DFT results

trigonal ordered Sc$_{0.5}$In$_{0.5}$N [P3m1] was studied in HSE06, where its theoretical smallest direct gap equals 2.511 eV.
A two-dimensional structure of ordered In$_{0.5}$Ga$_{0.5}$Se was studied in HSE06+D3(BJ), where its theoretical smallest direct gap equals 2.675 eV.
tetragonal ordered Ba$_{0.5}$Sr$_{0.5}$TiO$_{3}$ [P4/mmm] (+1.5% isotropic strain within the (001) plane) was studied in GW (G₀W₀@PBE), where its theoretical smallest direct gap equals 3.318 eV. Measurements on Ba0.5Sr0.5TiO3 (alloy, Pm-3m) find a smallest direct gap of 3.96 eV (film, optical transmittance).
InNbO4 [P21/c] was studied in PBEsol, where its theoretical smallest direct gap equals 2.275 eV.
monoclinic S$_{4}$Tl$_{2}$ZnZr [C2/m] (+2% isotropic strain within the (001) plane) was studied in HSE06@PBE, where its theoretical smallest direct gap equals 1.988 eV.
B5P3As2 [Imm2] was studied in PBE0@PBE, where its theoretical smallest direct gap equals 2.669 eV.
WMoSe4 [P-6m2] (+3% biaxial strain in the (0001) plane) was studied in LDA, where its theoretical smallest direct gap equals 1.101 eV. As measured, unstrained WMoSe4 (alloy, P63/mmc) has a smallest direct gap of 1.6 eV (80 K, reflectance).
A two-dimensional structure of GeSb$_{2}$Se$_{4}$ was studied in LDA (remark: doubtful: the gap is so narrow that the bands may be crossed or inverted), where its theoretical smallest direct gap equals 0.394 eV.